First-principles data

DFT-r2SCAN predicts that SrC2N2Te2 [No. 15] has a formation energy from the elements of -0.28 eV atom⁻¹.
DFT-PBEsol gives BaCaW2O8 [No. 82] (external pressure of 15 GPa) an atomic volume of 12.6 Å³/atom.
DFT-PBE predicts that MgBiSbSe4 [No. 12] (uniaxial [100] strain of +2%, laterally clamped) (remark: doubtful: the differences between the cells may be largely numerical noise or rounding) has a hole effective mass (harmonic mean over directions) of 0.742 m_e.
HSE06@PBE gives SnSi5C6 [P3m1] (-2.4% biaxial strain in the (0001) plane, other dimensions held) a computed Eg (direct) of 3.196 eV.
optB88-vdW predicts that GeBi2Te4 [No. 160] (biaxially strained by +1.5% in the (0001) plane) has an atomic volume of 35.2 Å³/atom. Measurements on unstrained GeBi2Te4 (R-3m) find a volume of 29.61 Å³/atom (diffraction).
DFT-PBEsol predicts that Ta2Nb4C3 [No. 12] (C2/m site ordering, fraction of unlike pairs = 39%) has an electronic DOS in a window of about ±0.2 eV centered on the Fermi energy of 0.338 states/eV per atom and an energy difference ΔE with respect to the C2/m arrangement having 50% dissimilar-atom pairs of 0.105 meV/atom.
DFT-PBE gives MnFe4Pt2Pd3 [No. 6] a magnetic moment per atom of 1.75 μB per atom.
optB88-vdW predicts that cuprite Cu2O (biaxially strained by +1.2% in the (111) plane) has an atomic volume of 13.3 Å³/atom. As measured, unstrained Cu2O (Pn-3m) has a volume of 12.96 Å³/atom (diffraction).
DFT-PBE gives W2GeSi3 [Cm] (-2.4% biaxial strain in the (001) plane) an a-axis length of 8.406 Å, a cell parameter along the b axis of 3.181 Å, a c-axis lattice parameter of 6.578 Å, a density ρ of 10.65 g/cc, an average distance from each atom to its closest neighbor of 2.589 Å and a minimum distance from Ge to its nearest neighbors of 2.598 Å.
vdW-DF2 gives AlCu [No. 187] (+2.4% biaxial strain in (0001), no Poisson relaxation) a computed energy gap of 0.00 eV. In the lab, unstrained AlCu (body-centered orthorhombic) shows a band gap of 0 eV (metallic, no gap).
DFT-PBEsol gives rock-salt CdO an atomic volume of 13.0 Å³/atom. Measurements on it find a volume of 12.95 Å³/atom (diffraction).
DFT-PBE gives Cu3CSe [Amm2] an a-axis length of 3.985 Å, a cell parameter along the b axis of 6.134 Å, a c-axis lattice parameter of 5.338 Å, a density ρ of 7.168 g/cc, an average distance from each atom to its closest neighbor of 2.118 Å and a minimum distance from Cu to its nearest neighbors of 2.010 Å.
DFT-PBE predicts that Ga2AlN3 [No. 156] has an atomic volume of 11.4 Å³/atom.
GLLB-SC predicts that Ga5AlP6 [No. 8] has a hole effective mass (harmonic mean over directions) of 0.255 m_e.
HSEsol gives stishovite (SiO2) [No. 136] (external pressure of 4 GPa) a computed Eg (direct) of 7.683 eV. Experiment gives SiO2 (P42/mnm) at ambient pressure an optical gap of 8.75 eV (single crystal, 290 K, optical absorption threshold).
MACE-MPA-0 (machine-learned potential) gives RuCo [C2/m] (+2.25% uniaxial strain along [010]) an atomic volume of 12.5 Å³/atom.
DFT-PBEsol predicts that LiV2O4 [No. 227] (uniaxial [001] strain of -3%) has a magnetic moment per atom of 0.36 μB per atom.
DFT-PBE predicts that In3AlNSb3 [No. 25] (biaxially strained by -1% in the (001) plane) has a computed energy gap of 0.00 eV.
DFT (LDA) gives Cu2ZnSnS4 [No. 99] (remark: doubtful: it includes the strain energy of another functional's geometry) a formation energy from the elements of -0.17 eV atom⁻¹. As measured, Cu2ZnSnS4 (I-4) has a formation enthalpy of -467.6 kJ/mol.
DFT-PBEsol predicts that Ca2TiSnO6 [No. 123] has a conduction-band effective mass of 0.40 m_e.
PET-OMat-S (machine-learned potential) predicts that GeBiSbTe4 [No. 119] (remark: without LO-TO splitting) has a top zone-centre optical mode of 121 1/cm.
DFT-PBEsol gives IrNi7Si8 [No. 8] (biaxially strained by +1% in the (001) plane) a longest Ir–X distance (X = first-shell neighbor) of 2.748 Å and an εzz (z normal to the (001) plane) of -0.988 %.
PET-OMat-S+D3(BJ) (machine-learned potential) predicts that InGa3Te2Se2 [P3m1] (+2% biaxial strain in the (0001) plane) has an atomic volume of 29.1 Å³/atom.
DFT-PBE gives HfGa [No. 187] an electronic DOS in a window of about ±0.2 eV centered on the Fermi energy of 1.066 states/eV per atom and an average band velocity magnitude at EF of 3.951 10⁵ m/s.